Simulation summary

Task: estimate the WC result for Ru5Si4Ti (P4/mmm).
Answer: density of states within about 0.2 eV of the Fermi level 0.237 states/eV per atom

Task: estimate the HSE06 result for AgInMnZn (P4mm) (-2.25% uniaxial strain along [110]) (remark: doubtful: it relaxed to a cell whose proportions differ from the given one's by over 8%; without LO-TO splitting).
Answer: highest zone-center phonon frequency 184 cm⁻¹

Task: estimate the PBEsol+D3(BJ) result for wurtzite indium(III) antimonide (P63mc).
Answer: lowest optical phonon at the zone centre (negative if imaginary) 23.13 cm⁻¹

Task: estimate the HSE06 result for lonsdaleite-type tin (-1% biaxial strain in the (0001) plane).
Answer: theoretical band gap 0.00 eV
Measurements on unstrained Sn (Fd-3m) find a band gap of 0 eV (at an unstated temperature).

Task: estimate the HLE16 result for CdS3SeZn3 (P3m1).
Answer: mean electronic relative permittivity 4.550 and long-wavelength refractive index (mean over directions) 2.133

Task: estimate the HSE06+D3(BJ) result for HfS6Ti (Pm).
Answer: volume 18.5 Å³ per atom

Q: What does PBEsol give for MgMoN2 (P63/mmc) (+0.8% uniaxial strain along [11-20])?
A: The volume is 9.6 Å³ per atom.
In the lab, unstrained MgMoN2 (P63/mmc) shows a volume of 9.68 Å³/atom (298 K, diffraction).

Task: estimate the r2SCAN+D3(BJ) result for S2Se4Sn2Zr (P3m1) (+1.2% uniaxial strain along [0001]).
Answer: energy relative to the unstrained cell 0.303 meV/atom and uniaxial stress, positive in tension 0.325 GPa

Task: estimate the PBEsol result for TaNb3C2As2 (P3m1) (on the lattice of TaNb3C2P2) (remark: without LO-TO splitting).
Answer: highest zone-center phonon frequency 679 cm⁻¹

Task: estimate the SevenNet-0 (machine-learned potential) result for Zr3Ta2AlC2 (P3m1).
Answer: formation energy -0.52 eV per atom

Q: What does HSE12s give for Si3Sn2 (Cm)?
A: The theoretical smallest direct gap is 0.393 eV.

Q: What does r2SCAN give for MgNa2Se4Sn (I-4) (at 0.5 GPa)?
A: The change in volume is -2.808 %.